First-principles data

ordered In0.5Al0.5P0.5Sb0.5 [Pmm2, orthorhombic], under uniaxial strain of +2.25% in the [100] direction, other dimensions fixed by PBE+D3 => computed direct gap E_g,dir 0.387 eV
CaTiO2Se [Amm2, orthorhombic] by DFT-PBE => E_form -2.34 eV/atom
Pb3CdSeTe3 [Pmmm, orthorhombic], under uniaxial strain of -3.6% in the [010] direction, other dimensions fixed by DFT-PBEsol => longitudinal stress in uniaxial tension (+) or compression (−) -5.265 GPa
LiCo2Al3O8 [R3m, rhombohedral] by PBE+U => maximum local spin moment 2.690 Bohr magnetons
RuIrCuAg [P4mm, tetragonal] by DFT-PBEsol => E_form 0.15 eV/atom
Pd2In [P6_3/mmc, hexagonal] by DFT-r2SCAN => mean atomic volume 16.7 Å³ per atom
Ni2ReO6 [P4_2/mnm, tetragonal] by PBE+U => maximum local spin moment 1.660 Bohr magnetons
cubic BaFeO3 [Pm-3m, cubic], ferromagnetic configuration by DFT (LDA) => E_form -2.30 eV/atom
Si2GeO6 [C222, orthorhombic], biaxial ε_∥ = -2.4%, (001) plane by DFT-PBEsol => first-shell Ge bond distance (max.) 1.727 angstrom, strain perpendicular to the (001) plane 2.906 %
Sr2SnZrO6 [Fm-3m, cubic] by WC => conduction-band effective mass 0.38 m_0
Ga4Al4N7As [Pm, monoclinic] by PET-OMat-S (machine-learned potential) => G_VRH 91.07 GPa, E_VRH 227.2 GPa
Ca3Ni2O5 [Cm] by PBE+U => E_form -2.29 eV/atom
CuSnO2 [P4mm, tetragonal] by DFT (LDA) (remark: without LO-TO splitting) => ω_max(Γ) 550 cm⁻¹
PtNiSi [F-43m, cubic], P = 10 GPa by DFT-PBEsol => lowest optical phonon frequency at Γ (imaginary shown as negative) 217.6 cm⁻¹
Os2FeSn [Fm-3m, cubic] by DFT-PBEsol => net magnetization 0.97 Bohr magnetons per atom
WVGe2Si2 [P4mm, tetragonal] by LAK => density of states within about 0.2 eV of the Fermi energy 0.306 states/eV per atom
Ir11Ni [P-6m2, hexagonal], P = 4 GPa by DFT-r2SCAN => computed bandgap energy 0.00 eV
Co2Ni2Cu4Al7 [P3m1], -2.4% biaxial strain in the (0001) plane by MACE-MPA-0 (machine-learned potential) => mean atomic volume 13.6 Å³ per atom
ordered Ba0.5Sr0.5TiO3 [Amm2, orthorhombic] by revPBE => computed direct gap E_g,dir 2.355 eV; vs lab value: Ba0.5Sr0.5TiO3 (alloy, Pm-3m): smallest direct gap = 3.96 eV (film, optical transmittance)
FeCoB2 [P21/m], +1.5% uniaxial strain along [010], other dimensions held by DFT-PBE => computed bandgap energy 0.00 eV
AlBNAs [Pmm2, orthorhombic], P = 12 GPa by DFT (LDA) => mean atomic volume 11.0 Å³ per atom
MgMn6Sn6 [P6/mmm], -1% biaxial strain in the (0001) plane by DFT-PBEsol => density of states within about 0.4 eV of the Fermi energy 0.619 states/eV per atom, spin polarization near E_F -25.88 %, maximum local spin moment 2.276 Bohr magnetons, energy difference ΔE with respect to the unstrained lattice 3.150 meV/atom, direction-averaged in-plane stress σ_ip (positive for tension) -2.856 GPa; vs lab value: unstrained MgMn6Sn6 (P6/mmm): ordered moment = 2.29 μB (single crystal, for Mn, 5 K, single-crystal neutron diffraction)
HfWO5 [Pm] by DFT-PBEsol => density ρ 7.711 g cm⁻³, nearest-neighbor distance averaged over all atoms 1.895 angstrom, unit-cell edge length a 3.875 angstrom, unit-cell parameter b 3.795 angstrom, c lattice constant 6.557 angstrom, β (conventional cell) 98.99 degrees
SrNaIn2 [Fm-3m, cubic] by DFT-PBE (remark: without LO-TO splitting) => ω_max(Γ) 140 cm⁻¹
FeSi-type RuSi [P2_13, cubic] by DFT-PBE => G_VRH 99.21 GPa, E_VRH 255.8 GPa, C11 286.4 GPa, C12 160.1 GPa, C44 134.3 GPa
Ga2B3N4P [Imm2], on the lattice of Al2B3N4P by DFT-PBEsol => conduction-band effective mass 0.44 m_0
alpha-CdSO4 [Pmn2_1, orthorhombic] by PBE0@PBE => computed bandgap energy 5.70 eV
TiTaGe2Si2 [C2, monoclinic] by rSCAN => computed bandgap energy 0.00 eV
ZnAl2PbO6 [P-6m2, hexagonal], constrained to the ZnSc2PbO6 lattice by DFT-PBEsol => density of states within about 0.2 eV of the Fermi energy 0.216 states/eV per atom
β-BiI [C2/m, monoclinic], biaxial ε_∥ = +4.5%, (001) plane by PBE+D3(BJ) => unit-cell edge length a 15.22 angstrom, unit-cell parameter b 4.568 angstrom, c lattice constant 10.45 angstrom, density ρ 6.678 g cm⁻³, nearest-neighbor distance averaged over all atoms 3.117 angstrom, minimum distance from Bi to its nearest neighbors 3.082 angstrom; vs lab value: BiI (C2/m): a = 14.251, b = 4.43, c = 19.976 Å (single crystal, 300 K, single-crystal X-ray diffraction, on the paper's own axes)
YSc2In2N5 [R3m, rhombohedral] by DFT-PBE => orientationally averaged effective hole mass (harmonic average) 0.429 m_0
LaPd5 [P6/mmm] by WC => mean atomic volume 18.1 Å³ per atom; vs lab value: volume = 17.97 Å³/atom (diffraction)